First-principles data

r2SCAN+U, scaled to measurement predicts that Zn3Sb4O6F6 [I-43m] has a Mn²⁺ luminescence energy from r2SCAN+U of 2.08 eV. r²SCAN gives a (111) slab of full-Heusler Co2SiV a work function of 4.8 eV. r²SCAN gives a (110) slab of Mg7O8V [No. 225] (remark: may be polar) a surface energy per unit area of 2.5 J m-2. GGA-PBEsol predicts that AlNaRu3TeTi3 [No. 119] has a crystal density of 6.64 g/cm^3, an energy above the lowest-energy combination of other phases of 72 meV/atom and an electronic DOS g(EF) of 0.40 per eV per atom. r²SCAN predicts that iron monogermanide [No. 194] has a volume per atom of 15 Å³/atom. When FeGe (P213) is measured, the volume is 12.89 Å³/atom (diffraction). r²SCAN gives YCuAl [P-62m] an incompressibility of 88 GPa. r2SCAN+D4 predicts that a (103) slab of BiLaSe4 [No. 129] (remark: perhaps lowered by a distortion) has a surface energy per unit area of 0.4 J m-2. r²SCAN predicts that Hf2N4ScSr [No. 74] has an incompressibility of 202 GPa. RPBE predicts that a (001) slab of AuPdSr2 [No. 38] has a H adsorption energy (RPBE) of -0.17 eV, a *CO adsorption energy ΔE from RPBE of -0.79 eV and a RPBE adsorption energy difference ΔE_H − ΔE_CO of 0.62 eV. HSE gives AlLiMg3Se4Te [No. 166] a computed minimum vertical gap between the valence and conduction bands of 2.14 eV. r²SCAN gives Ni9SiTe2 [No. 139] (remark: the magnetic order is undecided) a magnetic moment of 0.0 Bohr magnetons per atom. r²SCAN predicts that GeNi8Si12Zn3 [No. 1] (remark: 41% if the elements aren't told apart) has a surface area fraction of the dominant form on the equilibrium crystal shape of 16 %. r²SCAN predicts that Ba3CuGe2Li3S12SiZn [No. 1] has a volume per atom of 23 Å³/atom. r2SCAN+U predicts that a (001) slab of O25TiV9 [No. 2] (on: anion) has a H adsorption energy at an anion site of -3.00 eV. DD-RSH-CAM with spin-orbit coupling predicts that As2Ca3Cd2Se2 [No. 58] has a computed DD-RSH-CAM minimum direct gap minus fundamental gap of 0.03 eV. r2SCAN+U+rVV10 gives Co2O6SbTa [No. 4] a volume per atom of 11 Å³/atom.